DFT results

Task: estimate the r2SCAN meta-GGA result for tetragonal Mn2Si2Y (space group I4/mmm).
Answer: formation energy of the most stable exchange antisite pair 2.43 eV

Q: What does r²SCAN+rVV10 give for the (001) surface of TlSbP2Se6 (space group P21)?
A: The E_surf is 0.31 J/m^2.

Task: estimate the r²SCAN+rVV10 result for the monoclinic F11N5Sb2 (010) surface (space group C2/c).
Answer: E_surf 0.17 J/m^2

Task: estimate the an optimally tuned hybrid (PBE-based, with a spin-orbit correction) result for SrCaHf2O6 (space group Imm2).
Answer: computed smallest vertical gap minus fundamental gap at the optimally tuned hybrid level 0.00 eV

Q: What does r2SCAN meta-GGA give for PaPt5 (space group P-3m1) (no spin)?
A: The volume per atom is 17.1 A^3/atom.

When Nb2Se3 (P21/m) is measured, the volume is 20.02 Å³/atom (diffraction).
Q: What does r²SCAN+rVV10 give for monoclinic Nb2Se3 (space group P2_1/m)?
A: The volume per atom is 20.3 A^3/atom.

Q: What does r²SCANh give for tetragonal Al16Ge8Mg7N32Sr (space group I-42m)?
A: The enthalpy of formation is -1.12 eV/atom.

Q: What does r2SCAN meta-GGA give for the (210) surface of LiCu2 (space group Fd-3m)?
A: The E_surf is 1.34 J/m^2.

When Sr2N (R-3m) is measured, the density is 3.547 g/cm³ (X-ray).
Task: estimate the r²SCAN+rVV10 result for rhombohedral distrontium nitride (space group R-3m).
Answer: D_calc 3.57 g cm⁻³, ΔE vs. competing phases -94 meV per atom, cohesive energy 3.62 eV/atom and N(EF) 0.29 per eV per atom

Task: estimate the PET-MAD result for the orthorhombic CuSi2Tb (150) surface (space group Cmcm).
Answer: MLIP molecular adsorption energy of H2O (MLIP-relaxed structures) -0.87 eV

Q: What does r2SCAN meta-GGA give for tetragonal Al2CuRh3 (space group P4/mmm)?
A: The shear modulus of elasticity is 103 GPa and the modulus of elasticity in tension is 266 GPa.

Task: estimate the r2SCAN meta-GGA result for orthorhombic Ca4O32TcV8Zr3 (space group Fmm2) (remark: the magnetic order is undecided).
Answer: largest atom-resolved magnetic moment 1.71 Bohr magnetons, Js 0.06 T and energy of the lowest non-ferromagnetic order relative to the ferromagnetic state 0.0 meV per magnetic atom